## Sr2Cu2SnGe3 in Amm2
r2SCAN meta-GGA results
formation energy: -0.4 eV/atom

## tetragonal Ca2Ir4CdSi3 in No. 115
TPSS results
remark: doubtful: it includes the strain energy of another functional's geometry
formation energy: -0.6 eV/atom

## rhombohedral iron(III) iodide in No. 148
r2SCAN meta-GGA results
magnetic moment per atom: 1.2 μ_B/atom

## monoclinic C7H8Cl2O4 in No. 5, at 2 GPa
r2SCAN+D3(BJ) results
average volume per atom: 10 Å³ per atom
experimental value: C7H8Cl2O4 (C2) at ambient pressure: volume = 11.42 Å³/atom (100 K, diffraction)

## orthorhombic C2H6Cl5TaTe in No. 36
rVV10 results
lowest optical-branch frequency at the BZ center (negative for an imaginary mode): 17.82 1/cm

## tetragonal La2IrO5 in No. 87, biaxially strained by -0.8% in the (100) plane
MACE-MPA-0 (machine-learned potential) results
E_strain: 1.116 meV per atom
avg. in-plane stress (+ = tension): -1.495 GPa

## cubic Ta3WC4 in No. 221
TM results
formation energy: -0.5 eV/atom

## trigonal Ba2PbTe3 in No. 164, biaxially strained by -1% in the (0001) plane
DFT (PBEsol) results
direction-averaged hole mass mh (harmonic mean): 0.454 m0
E_strain: 1.169 meV per atom
avg. in-plane stress (+ = tension): -0.455 GPa

## cubic ZrFeCo4 in No. 216
SevenNet-0 (machine-learned potential) results
formation energy: -0.2 eV/atom

## orthorhombic La4NiO8 in No. 65
r2SCAN+rVV10 results
average electron effective mass: 2.19 m0

## tetragonal Ti4PtGa in No. 97, biaxially strained by +2.4% in the (110) plane
SevenNet-l3i5 (machine-learned potential) results
average volume per atom: 17 Å³ per atom

## CrMn2Cu in Fm-3m
r2SCAN meta-GGA results
formation energy: 0.4 eV/atom

## monoclinic Ag2HgZrS2Te2 in No. 5
PET-MAD-S 1.6 (machine-learned potential) results
lowest optical-branch frequency at the BZ center (negative for an imaginary mode): 23.79 1/cm

## monoclinic Sn3VN in No. 12
r2SCAN meta-GGA results
remark: doubtful: the cells may differ in a second way, such as a distortion that only some of them made, so their differences needn't come from the stated change
electronic DOS in a window of about ±0.2 eV centered on the Fermi energy: 0.516 states/eV per atom

## tetragonal Ta8Co2AlGa in No. 89, biaxially strained by -3% in the (001) plane
optB88-vdW results
calculated E_gap: 0.0 eV

## rhombohedral Y3Sc3Al2N8 in No. 160
HSE06 hybrid DFT results
average volume per atom: 12 Å³ per atom

## orthorhombic MgRh4Al3 in No. 65, +1.5% (001) biaxial strain, out-of-plane dimension fixed
PET-OMAD-S (machine-learned potential) results
E_strain: 7.282 meV per atom
avg. in-plane stress (+ = tension): 5.609 GPa

## tetragonal Zr2CoNiPb2 in No. 115
PBEsol+DMFT results
long-time d-shell moment in the paramagnet (maximum over sites): 0.641 μ_B
largest instantaneous d-shell magnetic moment: 1.476 μ_B
ratio of the quasiparticle effective mass to the band mass: 1.503

## MgSnP2O8 in C2/m, +1% biaxial strain in the (010) plane
DFT (PBEsol) results
average electron effective mass: 0.55 m0

## tetragonal ScZrTaO6 in No. 102, at 5 GPa
DD-RSH-CAM results
calculated smallest valence-to-conduction band gap at the same k-point: 6.065 eV

## Ni5Cu2Au2 in Immm, -2% biaxial strain in the (001) plane
DFT (PBEsol) results
unit cell dimension a: 3.530 Å
unit cell dimension b: 7.574 Å
lattice constant c: 7.993 Å
density ρ: 12.65 g cm⁻³
⟨dNN⟩: 2.479 Å
shortest Ni nearest-neighbour distance: 2.441 Å

## 4H-germanium, applied [11-20]–[1-100] shear of +1.5%
TPSS results
remark: doubtful: the k-mesh, or the interpolation on it, may be too coarse
reflectivity R(λ = 589 nm): 49.26 %
n(589 nm): 4.818
experimental value: unstrained Ge (diamond, Fd-3m): refractive index = 4.02 (298 K)

## tetragonal niobium dioxide in No. 88
DFT-LDA results
remark: doubtful: it includes the strain energy of another functional's geometry
formation energy: -3.0 eV/atom
experimental value: NbO2 (α, I41/a): formation enthalpy = -795.3 kJ/mol, or -2.748 eV/atom (298 K)

## MnPt3 in P63/mmc
r2SCAN meta-GGA results
calculated E_gap: 0.0 eV